cubic BaTiO3 (space group Pm-3m), started as Pmmm by r2SCAN meta-GGA → energy relative to the Pm-3m structure 0.00 meV/atom
trigonal GeHf₂C₂Sn (space group P3m1, no. 156) by PET-MAD-S 1.6 (machine-learned potential) → volume 18 Å³/atom
monoclinic Ti₂SrBaO₆ (space group Pm, no. 6), (001) in-plane biaxial strain of +2.4% by DFT (PBE) → lattice constant a 4.138 Å, lattice constant b 4.054 Å, lattice constant c 7.843 Å, density 5.259 g/cm³, mean distance to the nearest neighbour 2.079 Å, shortest distance from Ba to its first shell of neighbours 2.820 Å
monoclinic HfSSe (space group Cm, no. 8) by DFT (PBEsol) → volume 23 Å³/atom
orthorhombic Mo₃TaS₈ (space group Pmm2, no. 25) by GFN1-xTB (tight binding) (remark: doubtful: it relaxed to a cell whose proportions differ from the given one's by over 8%) → lowest optical phonon at the zone centre (negative if imaginary) 20.19 cm⁻¹
rhombohedral SnSb₇ (space group R3m, no. 160), -0.5% axial strain in the [112̄0] direction by DFT (PBE) → volume 32 Å³/atom
CdHgZn2Se4 (space group P3m1) by Stillinger-Weber (force field) → bulk modulus 60 GPa
tetragonal CdKSb (space group P4/nmm, no. 129), (001) in-plane biaxial strain of -1% by DFT (PBEsol) → energy relative to the unstrained cell 1.290 meV/atom, mean in-plane stress, positive in tension -0.579 GPa
Pb3C2Ge (space group Cmc21), at 8 GPa by DFT (PBEsol) → longest distance from C to its first shell of neighbours 2.291 Å, change in volume -9.460 %
hexagonal MoP, (0001) in-plane biaxial strain of -1% by r2SCAN meta-GGA → volume 14 Å³/atom; vs measured: unstrained MoP (P-6m2): volume 14.35 Å³/atom (diffraction)
monoclinic Al₃La₃N₂O₆ (space group Cm, no. 8) by r²SCAN+D3(BJ) → hole mass (harmonic mean over directions) 3.974 m_e
monoclinic AlGa₂N₃ (space group Cm, no. 8), (100) in-plane biaxial strain of +1.5% by DFT (PBEsol) → theoretical band gap 2.3 eV; vs measured: AlGa2N3 (alloy, P63mc): band gap 4.09 eV (film, photoluminescence peak)
monoclinic Cu₂TiZr (space group Cm, no. 8), +1% axial strain in the [001] direction by MACE-MPA-0 (machine-learned potential) → volume 16 Å³/atom
HfSiC2 (space group P3m1) by rev-vdW-DF2 → mean electron effective mass 0.77 m_e
tetragonal SnO, (001) in-plane biaxial strain of +1.5% by PBE+D3(BJ) → lowest optical phonon at the zone centre (negative if imaginary) 106.4 cm⁻¹
beta-quartz SiO₂, (0001) in-plane biaxial strain of +1.5% by DFT (PBE) → volume 14 Å³/atom; vs measured: unstrained SiO2 (P6222): volume 13.23 Å³/atom (diffraction)
monoclinic AlGaLi₂O₄ (space group C2/m, no. 12), (001) in-plane biaxial strain of +2% by DFT (PBE) → longest distance from O to its first shell of neighbours 2.234 Å, strain normal to the (001) plane -1.273 %
Pb2NbWO6 (space group P4/mmm), at 8 GPa by DFT-LDA → density of states within about 0.2 eV of the Fermi level 0.326 states/eV per atom
tetragonal Ti₂GaAgO₆ (space group P4/mmm, no. 123) by MACE-MPA-0 (machine-learned potential) (remark: without LO-TO splitting) → highest zone-center phonon frequency 778 cm-1
Al₂SeS, isolated sheet by DFT (PBEsol) → formation energy -0.8 eV/atom
Ti3Pt (space group Pm-3n), +3% uniaxial strain along [111], other dimensions held by DFT (PBE) → density of states within about 0.2 eV of the Fermi level 1.278 states/eV per atom, energy relative to the unstrained cell 8.810 meV/atom, uniaxial stress, positive in tension 6.249 GPa
hexagonal WO₃ (space group P6/mmm, no. 191), pressurized to 1.5 GPa by DFT-LDA → volume 15 Å³/atom; vs measured: WO3 (P6/mmm) at ambient pressure: volume 14.99 Å³/atom (diffraction)
cubic CoNiBe₂ (space group Fm3̄m, no. 225) by DFT-LDA (remark: doubtful: it includes the strain energy of another functional's geometry) → formation energy -0.4 eV/atom
trigonal PtSiCSn (space group P3m1, no. 156) by MACE-MPA-0 (machine-learned potential) → bulk modulus 105 GPa
Ge9Si (space group I-4m2), +1.5% shear strain between [100] and [001] by r²SCANh (remark: doubtful: the step to a band edge, which was taken from another method's bands, may not hold here) → theoretical band gap 0.8 eV
WHfS₂Se₂, isolated sheet by RPBE → work function 4.9 eV
3C-SiC by PET-MAD-S 1.6 (machine-learned potential) (remark: without LO-TO splitting) → highest zone-center phonon frequency 756 cm-1; vs measured: highest zone-centre phonon 797.5 cm⁻¹ (3C (zinc blende), 292 K, FTIR reflectance)
yuanjiangite (SnAu), (112̄0) biaxial strain, ε_∥ = -4.5%, ε_⊥ = 0 by DFT (PBEsol) (remark: without LO-TO splitting) → highest zone-center phonon frequency 218 cm-1
layered perovskite Sr2MoO4 (space group I4/mmm), +0.8% biaxial strain in the (100) plane by DFT (PBEsol) → volume 14 Å³/atom
α-GeTe (space group R3m, no. 160), (112̄0) in-plane biaxial strain of +1.6% by r2SCAN meta-GGA → lowest optical phonon at the zone centre (negative if imaginary) 104.0 cm⁻¹
tetragonal NiK₂F₄ (space group I4/mmm, no. 139), shear strain of +1.12% between the [100] and [001] directions by SevenNet-l3i5 (machine-learned potential) → energy relative to the unstrained cell 0.100 meV/atom, shear stress 0.183 GPa
trigonal ZnCd₇Se₈ (space group P3m1, no. 156) by DFT (PBE) → hole mass (harmonic mean over directions) 0.179 m_e